Calculated properties

ordered Sr0.875Ca0.125Ta2O6 [Cm] by r2SCANh => formation energy -3.31 eV/atom
SrSiN2 [P2_1/c] by r2SCAN+rVV10 => formation energy -1.46 eV/atom
Ta63MoN64 [I4/mmm] by DFT (r2SCAN) => formation energy -0.98 eV/atom
LaMg2Si2 [P4/mmm] by DFT (r2SCAN) => formation energy -0.53 eV/atom
La8Hf15Ir16Au [P-4m2] by DFT (r2SCAN) => formation energy -0.88 eV/atom
FeSi-type PtGa by DFT (r2SCAN) => formation energy -0.68 eV/atom [expt.: formation enthalpy -114.6 kJ/mol (298 K, direct synthesis calorimetry)]
Zr5CuIn3 [P-62m] by DFT-PBEsol => formation energy -0.29 eV/atom
scandium(III) telluride (Sc2Te3) [P-3m1] by r2SCAN+rVV10 => formation energy -1.38 eV/atom
CaY4Zn5 [P4/mmm] by DFT (r2SCAN) => formation energy -0.36 eV/atom
Cs2Mg2Te3 [C2/m] by r2SCAN+rVV10 => formation energy -1.21 eV/atom
Cs10NbAsS8Cl4 [Imm2] by HSEsol => formation energy -1.47 eV/atom
Ba15Cu32GeO32 [I-4m2] by DFT (r2SCAN) => formation energy -1.42 eV/atom
LuScO2 [R-3m] by DFT (r2SCAN) => formation energy -3.14 eV/atom
hexagonal FeInO3 [P6_3/mmc] by DFT (r2SCAN) => formation energy -1.76 eV/atom
Y3HfRh4 [P4/mmm] by DFT (r2SCAN) => formation energy -0.89 eV/atom
Ag7CuGa8Se8S8 [P1] by r2SCANh => formation energy -0.63 eV/atom
SrZnF4 [I4_1/a] by DFT (r2SCAN) => formation energy -3.40 eV/atom
strontium nitrate (Sr(NO3)2) [Pa-3] by hybrid DFT (HSE06) => formation energy -1.09 eV/atom [expt.: formation enthalpy -233.8 kcal/mol (298 K)]
CaGeSe2 [P2_1/c] by r2SCAN+rVV10 => formation energy -1.26 eV/atom
Zn3Ru4O12 [Im-3] by DFT (r2SCAN) => formation energy -1.19 eV/atom
Nd3GeTe2 [Fddd] by r2SCAN+rVV10 => formation energy -1.58 eV/atom
ZrOTe [P4/nmm] by r2SCAN+rVV10 => formation energy -2.41 eV/atom
ordered Ag2Ge0.125Si0.875S3 [P1] by r2SCANh => formation energy -0.48 eV/atom
Y7MoNi8Bi8 [F-43m] by DFT (r2SCAN) => formation energy -0.56 eV/atom
ordered In0.0625Ga0.6875Al0.25P [I-42m] by r2SCANh => formation energy -0.59 eV/atom
Ti4NiBi2 [I4/mcm], no spin by DFT (r2SCAN) => formation energy -0.33 eV/atom
Ba3Pd6In5 [Immm] by DFT (r2SCAN) => formation energy -0.65 eV/atom
BiSb2Te3 [P-3m1] by HSE06+D3 => formation energy -0.15 eV/atom
InSbSe [P21/m] by r2SCAN+rVV10 => formation energy -0.45 eV/atom
chalcopyrite silver aluminium telluride by r2SCANh => formation energy -0.49 eV/atom
Cu16In7VO32 [C2] by DFT (r2SCAN) => formation energy -1.14 eV/atom
Ag16Be7CrGe8S32 [I-4] by r2SCANh => formation energy -0.55 eV/atom